| Formula | Symmetry | Theory | Remark | Formation energy [eV per atom] | expt. |
|---|---|---|---|---|---|
| Ca3W2N6 | I4/mmm | OFR2 | doubtful: it includes the strain energy of another functional's geometry | -1.11 | - |
| VMnAl | I4mm | DFT (LDA) | - | -0.33 | - |
| rhombohedral ZnHfO<sub>3</sub> | R3c | mBEEF | doubtful: it includes the strain energy of another functional's geometry | -2.87 | - |
| HfCu3SeS3 | R3m | AM05 | - | -0.56 | - |
| SrIrFeB2 | I-4m2 | DFT (r2SCAN) | - | -0.36 | - |
| rhombohedral LiLuC<sub>2</sub>O<sub>6</sub> | R-3 | DFT (PBEsol) | - | -2.19 | - |
| tetragonal HfTiMoPt | P4mm | PET-OMat-S (machine-learned potential) | - | -0.61 | - |
| monoclinic CdHgS<sub>2</sub> | Cm | PBEsol+D3(BJ) | doubtful: it includes the strain energy of another functional's geometry | -0.45 | - |
| monoclinic BaPbCu<sub>4</sub>O<sub>6</sub> | C2/m | DFT (PBEsol) | - | -1.01 | - |
| monoclinic BeZnHgTe<sub>3</sub> | Cc | hybrid DFT (HSE06) | - | -0.45 | - |
| trigonal TiWSe<sub>2</sub>Te<sub>2</sub> | P3m1 | r2SCAN+rVV10 | - | -0.62 | - |
| trigonal Pb<sub>4</sub>CdSnSe<sub>6</sub> | P-3m1 | LAK | doubtful: it includes the strain energy of another functional's geometry | -0.59 | - |
| tetragonal Hf<sub>4</sub>ZnCu | P4/mmm | SevenNet-0 (machine-learned potential) | - | -0.16 | - |
| high-pressure δ-V<sub>2</sub>O<sub>5</sub> | - | r2SCAN+D3(BJ) | - | -2.43 | V2O5 (Pmmn): formation enthalpy -1558 kJ/mol, or -2.3064 eV/atom (298 K) |
| Sc2TiSnN | P4/mmm | DFT (r2SCAN) | doubtful: a missing or small moment may come from starting with too little spin, or none | -1.18 | - |
| hexagonal LaPtZn | P-6m2 | RPA@r2SCAN | - | -0.84 | - |
| rhombohedral Ga<sub>7</sub>NP<sub>3</sub>As<sub>3</sub> | R3m | DFT (r2SCAN) | - | -0.37 | - |
| monoclinic B<sub>3</sub>AlN<sub>2</sub>As<sub>2</sub> | Cm | PET-OMat-S (machine-learned potential) | - | -0.19 | - |
| trigonal SrMgAu<sub>2</sub>Sn<sub>2</sub> | P-3m1 | SevenNet-0 (machine-learned potential) | - | -0.56 | - |
| rhombohedral SrPbF<sub>6</sub> | R-3 | DFT (PBEsol) | - | -2.67 | - |
| TiCuZn | P63/mmc | TM | - | -0.14 | - |
| tetragonal YGeTe | P4/nmm | optB88-vdW | - | -0.97 | - |
| orthorhombic TiRu | Cmmm | DFT (PBEsol) | - | -0.40 | TiRu (Pm-3m): formation enthalpy -154 kJ/mol (calorimetry) |
| rhombohedral CoMoF<sub>6</sub> | R-3 | optB88-vdW | not the ground state; doubtful: it includes the strain energy of another functional's geometry | -2.28 | - |